Crystal, Space group, Case, observed, Theory, Remark, Highest Γ-point phonon frequency [cm^-1]
Ti3WRu4, P4/mmm, -, -, PET-OMat-S (machine-learned potential), without LO-TO splitting, 348
ScCu2GaO4, P-3m1, at 8 GPa, -, PBEsol, without LO-TO splitting, 787
Pt2Te, P63/mmc, under uniaxial strain of +4.5% in the [1-100] direction, -, PBEsol, without LO-TO splitting, 166
Y2SnSe, R-3m, -, -, PET-OMat-S (machine-learned potential), without LO-TO splitting, 175
Sn2Ge3Si3, Cmm2, -, -, PBEsol, without LO-TO splitting, 425
Ca4Fe, Pm-3m, -, -, HISS, "doubtful: the run may have ended in a false, metastable or unconverged electronic or spin state; without LO-TO splitting", 229
CsSnGaF6, P1, -, -, PBEsol, without LO-TO splitting, 530
rock-salt burnt lime, -, -2% (110) biaxial strain, unstrained CaO (Fm-3m): highest zone-centre phonon = 311 cm⁻¹, PBEsol0, without LO-TO splitting, 345
ZnAlBTe4, I-4, -, -, LDA, without LO-TO splitting, 522
Sc2ZrN3, Immm, under uniaxial strain of -1.5% in the [010] direction, -, PBEsol, without LO-TO splitting, 549
RbAlTe2, C2/c, constrained to the CsAlTe2 lattice, -, r2SCAN, without LO-TO splitting, 355
calcite calcium carbonate, -, at 7.5 GPa, "CaCO3 (calcite, R-3c): highest zone-centre phonon = 1440 cm⁻¹ (powder, film, micro-Raman)", PBEsol, without LO-TO splitting, 1474
MgNbPd6, P4/mmm, -, -, HSE06, without LO-TO splitting, 244
potassium metatantalate, Pm-3m, P4mm before relaxation, "highest zone-centre phonon = 838 cm⁻¹ (cubic perovskite, 232 K, infrared reflectance)", PET-OMAD-S (machine-learned potential), without LO-TO splitting, 525
MgRh6Si4, P-6m2, -, -, PET-MAD-S 1.6 (machine-learned potential), without LO-TO splitting, 424
ScNi5, Cmmm, -, -, r2SCAN, without LO-TO splitting, 289
Hf5TiS6, P-62m, +1% (0001) biaxial strain, -, r2SCAN, without LO-TO splitting, 356
Cu2CdGeS2Se2, Fmm2, -2.4% biaxial strain in the (001) plane, -, PBEsol, without LO-TO splitting, 342
Ca2Rh3Li, R-3m, -, -, PBEsol, without LO-TO splitting, 440
wurtzite cadmium monosulfide, -, "ε = -2.25% along [1-100], all other strain components zero", "CdS (F-43m): highest zone-centre phonon = 246 cm⁻¹ (film, 4.1 nm, 100 K, in situ resonant Raman)", LDA, without LO-TO splitting, 324
Li3Ti3Ir3SnSi2, Imm2, +0.75% biaxial strain in the (100) plane, -, PBEsol, without LO-TO splitting, 483
Sn5SiAs6, Cm, -, -, PET-MAD-S 1.6+D3(BJ) (machine-learned potential), without LO-TO splitting, 391
NaBiHf2O6, Imm2, under uniaxial strain of -2% in the [001] direction, -, HSE06, without LO-TO splitting, 809
LaYMo2B2N2, P4mm, -, -, PET-OMat-S (machine-learned potential), without LO-TO splitting, 1012
cadmium germanium nitride, R-3m, -, -, AM05, without LO-TO splitting, 869
SrHOI, P63mc, -, -, r2SCAN, without LO-TO splitting, 3718
Hf2Nb2Ga, I4/mmm, -, -, PET-OMat-S (machine-learned potential), without LO-TO splitting, 217
MgSc3Pt2, P4/mmm, -, -, r2SCAN, without LO-TO splitting, 305
InGa2P2As, I-4m2, -, -, PBEsol, without LO-TO splitting, 348
Nb3W5, I-4m2, -, -, PBEsol, without LO-TO splitting, 262
SnGe2Si5, P3m1, -, -, r2SCAN, without LO-TO splitting, 479
PdCuGa2, Fm-3m, -, -, LDA, without LO-TO splitting, 170